Simulation summary

[PET-OMat-S (machine-learned potential)] Ba2GaSi5In2 (space group Amm2): incompressibility = 52 GPa
[r2SCAN] CsK2Bi (space group No. 225): incompressibility = 13 GPa
[PET-MAD-S 1.6 (machine-learned potential)] InGa2AsP2 (space group No. 119): incompressibility = 67 GPa
[PET-OMat-S (machine-learned potential)] Ag2CdSnS2Se2 (space group Fmm2): incompressibility = 46 GPa
[SevenNet-l3i5 (machine-learned potential)] ZrNbMoN3 (space group No. 164): incompressibility = 288 GPa
[HSE06] Y2PdAg (space group P4/mmm): incompressibility = 78 GPa
[PET-OMat-S (machine-learned potential)] RhAl3 (space group No. 59): incompressibility = 116 GPa
[PBEsol] InNiSb (space group F-43m): incompressibility = 96 GPa
[MACE-MPA-0 (machine-learned potential)] Y5AlSb6 (space group No. 146): incompressibility = 49 GPa
[PET-MAD-S 1.6 (machine-learned potential)] Cs2La2SSe3 (space group P3m1): incompressibility = 34 GPa
[SevenNet-0 (machine-learned potential)] AgCdAlS3 (space group Cm): incompressibility = 55 GPa
[PET-OMAD-S (machine-learned potential)] In3AlP3Sb (space group No. 160): incompressibility = 61 GPa
[PET-MAD-S 1.6 (machine-learned potential)] MgZnGeSe4 (space group No. 82): incompressibility = 34 GPa
[HSE06+D3(BJ)] Hf2S3Te (space group No. 156): incompressibility = 41 GPa
[PET-OMAD-S (machine-learned potential)] ZnSnAsSb (space group No. 24): incompressibility = 51 GPa
[PBEsol] Ti4NiPd (space group P4/mmm): incompressibility = 155 GPa
[PBEsol] Mg4Ag3In (space group No. 123): incompressibility = 64 GPa
[PBEsol] Mo6IrPt (space group No. 200): incompressibility = 299 GPa
[GAM] Rb2AuF (space group No. 166): incompressibility = 16 GPa
[HSE06] AuSnAs (space group No. 156): incompressibility = 85 GPa
[HSE06] ScPd4CuGa2 (space group P4/mmm): incompressibility = 144 GPa
[PBEsol] LuGa4N5 (space group No. 87): incompressibility = 206 GPa
[PBEsol] BeCd3S2Te2 (space group No. 160): incompressibility = 53 GPa
[PBEsol] Cs2Na2CdP2 (space group No. 166): incompressibility = 16 GPa
[HSE06] MoRuRhSi (space group No. 139): incompressibility = 301 GPa
[PBEsol] VMo2SiC4 (space group No. 156): incompressibility = 212 GPa
[PBEsol] MgPd2Zn (space group No. 65): incompressibility = 134 GPa
[PET-OMat-S (machine-learned potential)] Ti3Zn2Si (space group No. 123): incompressibility = 114 GPa
[PBEsol] Li2CdPbO4 (space group I-42m): incompressibility = 59 GPa
[PBEsol] ScGaN2 (space group No. 65): incompressibility = 211 GPa
[PET-MAD-S 1.6+D3(BJ) (machine-learned potential)] LaGe2NbO8 (space group No. 82): incompressibility = 185 GPa
[LDA] NaN3 (space group I4/mcm): incompressibility = 43 GPa [experiment: NaN3 (C2/m): bulk modulus = 17.56 GPa (equation of state)]